1. Ge1 Mn3 (space group Pm-3n, cubic): r²SCAN incompressibility 79 GPa [expt.: Ge1 Mn3 (hexagonal kagome, antiferromagnetic, P63/mmc): bulk modulus 65.9 GPa (single crystal, 300 K, resonant ultrasound spectroscopy)]
2. Nb1 Pd7 Pt4 (space group P-1, triclinic): r²SCAN Nb 4d projected DOS at the Fermi level (states/eV per Nb atom) 0.39, Pd 4d projected DOS at the Fermi level (states/eV per Pd atom) 0.80, Pt 5d projected DOS at the Fermi level (states/eV per Pt atom) 1.15
3. Al1 C3 Mo2 Nb2 (space group P63/mmc, hexagonal): r²SCAN volume per atom 12.5 Å³ per atom
4. Br1 Cl1 Ge1 La2 (space group P3m1, trigonal): r2SCAN+rVV10 effective mass of electrons 0.42 m_0
5. Mo1 Ni1 P1 (space group P-62m, hexagonal): r²SCAN Mo 4d projected DOS at the Fermi level (states/eV per Mo atom) 1.38, Ni 3d projected DOS at the Fermi level (states/eV per Ni atom) 0.68, P 3p projected DOS at the Fermi level (states/eV per P atom) 0.16
6. Na2 O6 Rh1 Te1 (space group R3, rhombohedral): r2SCAN shifted to the HSE06 gap computed offset of the absorption onset above the band gap 0.00 eV, threshold energy for direct absorption of 10 per micrometer 2.11 eV, coefficient of direct absorption for 589 nm light 9.2 per μm, photovoltaic efficiency limit of a 0.5 μm film from direct optical transitions 19.2 %
7. Cr12 Ga2 Mn3 Se24 (space group I-4m2, tetragonal): r²SCAN volume per atom 21.7 Å³ per atom
8. Ba3 Ga2 H6 O18 P6 (space group R-3, rhombohedral): r²SCAN volume per atom 13.0 Å³ per atom [expt.: volume 12.91 Å³/atom (293 K, diffraction)]
9. La2NiCuBi4 (space group P-4m2): r2SCAN+rVV10 reflectivity for light of wavelength 450 nm 45 %, reflectivity for light of wavelength 550 nm 51 %, reflectivity for light of wavelength 633 nm 48 %, reflectivity for light of wavelength 650 nm 48 %
10. CrPd9Zn2 (space group P4/mmm): r²SCAN computed bandgap energy 0.00 eV
11. Fr2LiGdI6 (space group Fm-3m): r2SCAN+rVV10 principal component of the electric field gradient at the francium site 0.00 ×10²¹ V/m², principal component of the electric field gradient at the lithium site 0.00 ×10²¹ V/m², principal component of the electric field gradient at the gadolinium site 0.00 ×10²¹ V/m², principal component of the electric field gradient at the iodine site 15.0 ×10²¹ V/m², iodine electric field gradient (EFG) asymmetry parameter 0.00, size of the I NMR quadrupolar coupling C_Q 249 MHz
12. Al1 Cr2 Na3 S6 (space group C2/m, monoclinic): r²SCAN E_f -1.31 eV/atom